Sn2GeS2Se4, Bi_Sn center in a sheet, 16.7% Bi-doped
functional: DFT-PBEsol
WF: 6.0 eV

Pd2Sn [P-62m], neutral Sn vacancy (9-fold site), 27-atom cell, Sn-rich
functional: hybrid DFT (HSE06)
remark: doubtful: it includes the strain energy of another functional's geometry
formation enthalpy: 3.0 eV

Ca3CoMnO6 [R-3c, rhombohedral]
functional: mBJ
calculated bandgap: 0.0 eV
measured: Ca3CoMnO6 (R-3c): band gap = 1.73 eV (film, UV-visible absorption)

CuPtSb [F-43m, cubic]
functional: DFT-PBEsol
D(E) averaged from about 0.4 eV below to about 0.4 eV above E_F: 0.485 states/eV per atom

(100)-oriented RbAuS2 surface [Cmcm, orthorhombic], thickness t = 5.7 Å
functional: DFT (r2SCAN)
calculated bandgap: 1.3 eV

Nb5Te4 [I4/m, tetragonal], Bi_Nb center (12-fold site), 1 out of 15
functional: PET-OMAD-S (machine-learned potential)
substitutional energy: 2.4 eV

Li3CeBiAs [C2/m, monoclinic]
functional: PET-OMat-S (machine-learned potential)
G_Hill: 31.96 GPa
E_Hill: 75.74 GPa
Γ-point frequency of the computational cell's topmost phonon branch: 412.7 cm-1
Li3CeAs2–Li3CeBi2 mixing energy (P-3m1 endmembers as reference): 21.34 meV atom⁻¹
Poisson's ratio from the Hill-averaged bulk and shear moduli: 0.185
isotropic aggregate V_P: 3.779 km s⁻¹

Ta7W5 [Cmmm], neutral Ta-on-W antisite (next to 8 Ta), 24-atom cell, W-rich
functional: r2SCAN+SOC
remark: doubtful: it includes the strain energy of another functional's geometry
formation enthalpy: 0.4 eV

4H-SnS2, I_S center (site 2 of 2), 1 out of 16
functional: PET-MAD-S 1.6+D3(BJ) (machine-learned potential)
substitutional energy: 0.2 eV

TaMn [Pm-3m], (110) surface, 8.6 Å film
functional: hybrid DFT (HSE06)
D(E) averaged from about 0.2 eV below to about 0.2 eV above E_F: 0.336 states/eV per atom
spin polarisation near the Fermi level: -26.47 %
largest atomic spin magnetic moment: 3.499 μ_B

(0001)-oriented Ni2Sn3 surface [P6_3/mmc, hexagonal], thickness t = 18.5 Å
functional: DFT (r2SCAN)
D(E) averaged from about 0.2 eV below to about 0.2 eV above E_F: 0.431 states/eV per atom

Sn4S6SeTe [Cm], In substituting for Sn (next to 5 S and 1 Te), 1 in 8
functional: PBEsol+D3(BJ)
remark: doubtful: it includes the strain energy of another functional's geometry
substitutional energy: 0.4 eV

BaB6 [Pm-3m, cubic], Cl_B center, 4.17% Cl-doped
functional: DFT-PBEsol
mean dopant-site bond length (CN = 5): 2.399 angstrom
relative change in mean atomic volume: 5.954 %

Mg2Ir5AlB2 [P4/mbm]
functional: DFT (LDA)
D(E) averaged from about 0.4 eV below to about 0.4 eV above E_F: 0.308 states/eV per atom

CoIr2Ni3GeSi5 [Pmm2, orthorhombic]
functional: DFT (r2SCAN)
average distance d_avg from Ir to the 6 nearest atoms: 2.481 angstrom

VIr4Ga3 [C2/m], Cd substituting for Ga (next to 8 Ir and 4 V), 1 in 12
functional: DFT (r2SCAN)
substitutional energy: 1.6 eV